DFT results

We ran revM06 on P2O5 (space group P63/mmc) and found that its theoretical energy band gap is 5.20 eV. In the lab, P2O5 (amorphous) shows an optical gap of 8.6 eV (UV absorption edge).
We ran r2SCAN-L on PbSn₂Zn₂Te₅ (space group I4mm) (remark: doubtful: it includes the strain energy of another functional's geometry) and found that its E_form is -0.24 eV/atom.
We ran DFT-HSE06 on RhBiSe (space group P2₁3) ((111) plane strained biaxially by +2%) and found that its mean atomic volume is 21.3 Å^3/atom.
When K4Pt2Te3Se (space group Cm) (+1.6% biaxial strain in the (100) plane) is calculated with DFT-r2SCAN, the first-shell Pt bond distance (max.) is 2.670 Å and the (100) out-of-plane strain is -1.185 %.
When WAlO4 (space group I41/a) is calculated with DFT-r2SCAN, the mean atomic volume is 10.1 Å^3/atom. As measured, WAlO4 (C2/m) has a volume of 9.78 Å³/atom (diffraction).
We ran PET-MAD-S 1.6+D3(BJ) (machine-learned potential) on wurtzite CdTe (space group P6₃mc) and found that its lowest zone-centre optic mode frequency (negative when imaginary) is 28.85 cm-1.
We ran DFT-PBEsol on La₄SnPbO₁₀ (space group P2/m) (uniaxial [010] strain of +1.5%) and found that its electron effective mass is 0.38 m0.
When Nb₃Ru₂Mo₂ (space group R-3m) is calculated with DFT-r2SCAN, the elastic tensor component C33 is 353.9 GPa, the elastic tensor component C44 is 104.5 GPa, the VRH Poisson's ratio is 0.322, the longitudinal sound speed in the polycrystalline material is 6.062 km/s, the vt (polycrystal) is 3.107 km/s and the elastic Debye temperature θD is 412.0 K.
We ran AM05 on CaZn (space group Pnma) (remark: doubtful: it includes the strain energy of another functional's geometry) and found that its E_form is -0.18 eV/atom.
When MnNi2 (space group C2/m) is calculated with N12 (remark: doubtful: it includes the strain energy of another functional's geometry), the E_form is -0.02 eV/atom.
We ran DFT-r2SCAN on In₃P₂As (space group P-4m2) (P-4m2 ordering, 22% unlike pairs) and found that its theoretical energy band gap is 0.66 eV.
When YGaI₂Cl₂ (space group P-1) ((001) plane strained biaxially by +1%) is calculated with r2SCAN+rVV10 (remark: doubtful), the electron effective mass is 1.34 m0.